{"compound": "CrZn3P4", "space_group": "No. 29", "method": "r²SCAN+rVV10", "largest atomic moment [μB]": 2.76, "magnetisation [T]": 0.00, "size of the spin polarisation at Fermi level [%]": 0.00, "lead of parallel spins over the best other order [meV per magnetic atom]": -122}
{"compound": "YCoSi", "space_group": "P63/mmc", "method": "r2SCAN", "bulk modulus [GPa]": 114}
{"compound": "Ca2FeNbO6", "space_group": "No. 14", "method": "r2SCAN", "lead of the best altermagnetic order over the best other [meV per magnetic atom]": -16.0}
{"compound": "HfPt4Al", "space_group": "Amm2", "method": "r2SCAN", "volume [Å³ per atom]": 15.7}
{"compound": "Mg3Ta2N4", "space_group": "P-3m1", "method": "r2SCAN", "formation energy [eV per atom]": -1.14}
{"compound": "Mg2WSe5", "space_group": "No. 58", "method": "r²SCAN+rVV10", "magnetic moment [μB per atom]": 0.00}
{"compound": "Mg3SbN", "space_group": "Pm-3m", "method": "r²SCAN+rVV10", "density [g/cm³]": 4.26, "energy above competing phases [meV/atom]": -57, "cohesive energy [eV/atom]": 3.39}
{"compound": "chlormanganokalite (K4MnCl6)", "method": "r²SCAN+U+rVV10", "shear modulus [GPa]": 13, "Young's modulus [GPa]": 32}
{"compound": "GeIr2O6", "space_group": "No. 58", "method": "r2SCAN", "formation energy [eV per atom]": -1.17}
{"compound": "ordered Ge0.75Si0.25", "space_group": "No. 148", "method": "r2SCAN", "density [g/cm³]": 5.02, "energy above competing phases [meV/atom]": 180, "cohesive energy [eV/atom]": 3.90, "states at Fermi level [per eV per atom]": 0.09}
{"compound": "Co6BeSi12", "space_group": "No. 12", "system": "element: Be", "method": "r²SCAN, harmonic", "root-mean-square displacement of Be along one axis at 298 K by r2SCAN [Å]": 0.143}
{"compound": "La2TeO6", "space_group": "No. 19", "method": "PET-OMat, harmonic, on a structure that the potential relaxed and DFT didn't", "lowest optical phonon at Γ (negative if imaginary) by a learned potential [cm⁻¹]": 63, "highest phonon at Γ without the LO shift by a learned potential [cm⁻¹]": 684, "lowest phonon among the waves that double the cell (negative if imaginary) by a learned potential [cm⁻¹]": 40, "most imaginary phonon (negative, or 0 if there is none) by a learned potential [cm⁻¹]": 0, "top of the phonon spectrum by a learned potential [cm⁻¹]": 686, "mean phonon frequency by a learned potential [cm⁻¹]": 317}
{"compound": "SrNi2(PO4)2", "space_group": "No. 148", "method": "r²SCAN+U", "density [g/cm³]": 4.50, "energy above competing phases [meV/atom]": -3}
{"compound": "Mn3TiTc2O9", "space_group": "No. 9", "method": "r²SCAN+U", "magnetic moment [μB per atom]": 0.00}
{"compound": "SrP3", "space_group": "No. 12", "system": "(111) surface plane", "method": "r2SCAN", "surface energy [J/m²]": 0.68}
{"compound": "BiTi2O5", "space_group": "No. 2", "method": "r²SCAN+U+rVV10", "calculated band gap [eV]": 0.00}
{"compound": "Lu2Fe3Ru", "space_group": "No. 194", "system": "(10-11) surface plane", "method": "r2SCAN", "work function [eV]": 3.22}
{"compound": "CsClO4", "space_group": "No. 141", "method": "r2SCAN", "density [g/cm³]": 3.46, "energy above competing phases [meV/atom]": 18, "cohesive energy [eV/atom]": 2.97, "experimental value": "CsClO4 (orthorhombic, Pnma): density = 3.327 g/cm³ (277 K)"}
{"compound": "beta-MoB", "method": "r2SCAN", "bulk modulus [GPa]": 324, "experimental value": "MoB (I41/amd): bulk modulus = 311 GPa (powder, angle-dispersive X-ray diffraction in a diamond anvil cell)"}
{"compound": "RbLa2C6O6N6Cl", "space_group": "No. 176", "method": "r²SCAN+rVV10", "formation energy [eV per atom]": -1.46}
{"compound": "KIrO4", "space_group": "No. 141", "method": "HSE06", "volume [Å³ per atom]": 19.2}
{"compound": "WCuSi", "space_group": "No. 12", "method": "PET-MAD, harmonic, on a structure that the potential relaxed and DFT didn't", "lowest optical phonon at Γ (negative if imaginary) by a learned potential [cm⁻¹]": 18, "highest phonon at Γ without the LO shift by a learned potential [cm⁻¹]": 386, "lowest phonon among the waves that double the cell (negative if imaginary) by a learned potential [cm⁻¹]": 8, "most imaginary phonon (negative, or 0 if there is none) by a learned potential [cm⁻¹]": 0, "top of the phonon spectrum by a learned potential [cm⁻¹]": 387, "mean phonon frequency by a learned potential [cm⁻¹]": 210}
{"compound": "ZrMo2N4", "space_group": "No. 162", "method": "r2SCAN", "volume [Å³ per atom]": 11.4}
{"compound": "Fe4Co8Al3P", "space_group": "No. 166", "method": "r2SCAN", "volume [Å³ per atom]": 11.2}